{"formula": "LuSc2S4", "sg": "C2/m, no. 12", "xc": "BEEF-vdW", "remark": "doubtful: it includes the strain energy of another functional's geometry", "enthalpy of formation [eV atom⁻¹]": -2.03}
{"formula": "La2AgF8", "sg": "C2/m, no. 12", "xc": "GGA-PBEsol", "remark": "without LO-TO splitting", "maximum zone-center phonon frequency (no LO-TO splitting) [cm-1]": 442}
{"formula": "SrBaSi", "sg": "P42/mmc, no. 131", "xc": "DFT-LDA", "volume [A^3/atom]": 36.6}
{"formula": "rhombohedral perovskite lanthanum gallate", "case": "under 10 GPa pressure", "xc": "r²SCAN", "a-axis length [Å]": 5.455, "c-axis length [Å]": 13.13, "mass density [g/cc]": 7.557, "average nearest-neighbor distance [Å]": 2.036, "shortest bond length from O to its first coordination sphere [Å]": 1.945, "first-shell O bond distance (max.) [Å]": 1.945, "lab value": "LaGaO3 (high-temperature, LaAlO3 type, R-3c) at ambient pressure: a = 5.579, c = 13.54 Å (high-temperature phase, hexagonal axes); LaGaO3 (perovskite, Pnma) at ambient pressure: density 7.208 g/cm³ (from unit-cell volume)"}
{"formula": "NbNiCo4", "sg": "F-43m, no. 216", "case": "with the lattice vectors of NbRhCo4", "xc": "TM", "theoretical band gap [eV]": 0.00}
{"formula": "Ga2Se2Te", "sg": "I41md, no. 109", "xc": "PET-MAD-S 1.6 (machine-learned potential)", "min. optical phonon freq. at Γ (imag. as negative) [cm-1]": 49.55}
{"formula": "CaCuSi3", "sg": "I4mm, no. 107", "xc": "GGA-PBEsol", "DOS within ~0.2 eV of E_F [states/eV per atom]": 0.204, "polycrystalline shear modulus in the Voigt-Reuss-Hill approximation [GPa]": 47.43, "VRH Young's modulus [GPa]": 121.5, "elastic tensor component C11 [GPa]": 137.2, "elastic tensor component C12 [GPa]": 68.07, "elastic tensor component C13 [GPa]": 65.40}
{"formula": "MgInAlSe3S", "sg": "P1, no. 1", "xc": "GGA-PBEsol", "volume [A^3/atom]": 25.9}
{"formula": "Mg2CdZnO4", "sg": "I-42m, no. 121", "case": "(001) in-plane biaxial strain of +0.8%", "xc": "MACE-MPA-0+D3(BJ) (machine-learned potential)", "total energy per atom referenced to zero strain [meV/atom]": 0.366, "average in-plane stress (tensile positive) [GPa]": 0.559}
{"formula": "Zr3SiO8", "sg": "I-42m, no. 121", "xc": "GGA-PBEsol", "direction-averaged optical dielectric constant": 5.046, "long-wavelength index of refraction (isotropic average)": 2.246, "double refraction (n_e − n_o)": -0.075}
{"formula": "Mg3HgZn2S2Se4", "sg": "P1, no. 1", "xc": "r²SCAN+D4", "volume [A^3/atom]": 24.0}
{"formula": "B2NP", "sg": "P-4m2, no. 115", "case": "+1% [001] uniaxial strain", "xc": "PET-OMat-S (machine-learned potential)", "volume [A^3/atom]": 8.8}
{"formula": "Ti2V3C4", "sg": "C2/m, no. 12", "case": "under 8 GPa pressure", "xc": "PET-OMAD-S (machine-learned potential)", "remark": "without LO-TO splitting", "maximum zone-center phonon frequency (no LO-TO splitting) [cm-1]": 762}
{"formula": "ordered SrTe0.75S0.25", "sg": "Pm-3m, no. 221", "xc": "HSE", "remark": "doubtful: it includes the strain energy of another functional's geometry", "enthalpy of mixing ΔH_mix from the Fm-3m end members SrS and SrTe [meV/atom]": 70.95}
{"formula": "MgZn3S3Se", "sg": "Amm2, no. 38", "case": "(001) in-plane biaxial strain of -2%", "xc": "PET-OMAD-S (machine-learned potential)", "volume [A^3/atom]": 20.5}
{"formula": "WSSe", "sg": "R3m, no. 160", "case": "under 4 GPa pressure", "xc": "rev-vdW-DF2", "volume [A^3/atom]": 17.9}
{"formula": "WC-type ZrS", "sg": "P-6m2", "case": "+2% biaxial strain in the (10-10) plane", "xc": "HSE", "remark": "without LO-TO splitting", "maximum zone-center phonon frequency (no LO-TO splitting) [cm-1]": 322}
{"formula": "beta-RbCuC2", "xc": "r²SCAN", "volume [A^3/atom]": 24.9, "lab value": "volume 24.47 Å³/atom (diffraction)"}
{"formula": "Mn3FeAl4", "sg": "P4/mmm", "xc": "v2-sregTM", "magnetization M [μ_B/atom]": 0.77}
{"formula": "Ba2ZrPdO6", "sg": "Fm-3m", "xc": "GGA-PBEsol", "remark": "doubtful", "static dielectric constant": 23.9}
{"formula": "HfV3S6", "sg": "R-3", "xc": "GGA-PBEsol", "remark": "doubtful", "directional harmonic mean hole mass ⟨1/m_h*⟩⁻¹ [m_0]": 0.830}
{"formula": "ferroelectric LiNbO3", "sg": "R3c", "case": "at 6 GPa", "xc": "GGA-PBEsol", "volume [A^3/atom]": 10.0, "lab value": "LiNbO3 (R3c) at ambient pressure: volume 10.61 Å³/atom (293 K, diffraction)"}
{"formula": "In2Al2PN3", "sg": "P3m1, no. 156", "xc": "HSE", "remark": "doubtful: it includes the strain energy of another functional's geometry", "enthalpy of formation [eV atom⁻¹]": -0.33}
{"formula": "CdZn2S3", "sg": "Cc, no. 9", "case": "under 2 GPa pressure", "xc": "GGA-PBEsol", "volume [A^3/atom]": 20.3}